Calculated properties

compound  symmetry  case  functional  remark  calculated band gap by G0W0 [eV]  observed
BaSiN2  Cmce, #64  -  G₀W₀@r2SCAN  -  4.62  optical gap = 4.1 eV (roughly, at an unstated temperature)
Bi4TeS5  P2_1/m, #11  -  G₀W₀@r2SCAN  -  1.39  -
ZnRe2O8  P-3m1  -  G₀W₀@r2SCAN  -  6.85  -
HoO(NO3)  Aem2  -  G₀W₀@r2SCAN  4f levels left out  5.92  -
bismuth titanium oxide Bi12TiO20  I23, #197  -  G₀W₀@r2SCAN  -  3.66  optical gap = 2.9 eV (sillenite, approximate absorption edge)
eulytite (bismuth orthosilicate)  -  -  G₀W₀@r2SCAN  -  6.16  optical gap = 4.35 eV (single crystal, transmission cut-off wavelength)
cubic K2SiF6  Fm-3m  -  G₀W₀@r2SCAN  -  13.15  optical gap = 9.6 eV (powder, 7.3 K, exciton peak in synchrotron VUV luminescence excitation spectrum)
Ge2P2S6  R-3, #148  -  G₀W₀@r2SCAN  -  2.25  -
CdAlSbSe  R3m, #160  -  G₀W₀@r2SCAN  -  1.49  -
BaBe2Si2O7  Pmn2_1, #31  -  G₀W₀@r2SCAN  -  9.20  -
tin telluride Sn2Te5  C2/m, #12  -  G₀W₀@r2SCAN  -  0.47  -
lead sulfide PbS3  P2_1/m, #11  -  G₀W₀@r2SCAN  -  0.83  -
CaGe2O5  Cmce, #64  -  G₀W₀@r2SCAN  -  5.18  -
bismuth indium selenide BiInSe3  R3m, #160  -  G₀W₀@r2SCAN  -  1.05  BiInSe3 (alloy, R-3m): band gap = 0.85 eV (film, optical)
La3AlO6  Cmc21  -  G₀W₀@r2SCAN  -  6.87  -
LiCaP  Pnma  -  G₀W₀@r2SCAN  -  2.52  -
CaFe2O4-type strontium yttrate  -  atoms: as cut  G₀W₀@r2SCAN  -  6.07  band gap = 6.1 eV (vacuum-ultraviolet reflectance)
scandium aluminum nitride ScAl7N8  Cm, #8  -  G₀W₀@r2SCAN  -  5.98  -
Ca4N2S  Pnma, #62  -  G₀W₀@r2SCAN  -  3.23  -
Na2W2O7 (disodium ditungstate)  Cmc2_1, #36  -  G₀W₀@r2SCAN  -  3.98  -
scandium titanium oxide Sc2TiO5  Cmcm, #63  -  G₀W₀@r2SCAN  -  5.39  -
silver scandium chloride Ag3ScCl6  R-3, #148  atoms: as cut  G₀W₀@r2SCAN  -  5.00  -
potassium gallium antimonide KGaSb4  Pnma, #62  -  G₀W₀@r2SCAN  -  0.91  -
La6TeO12  R-3, #148  -  G₀W₀@r2SCAN  -  5.18  -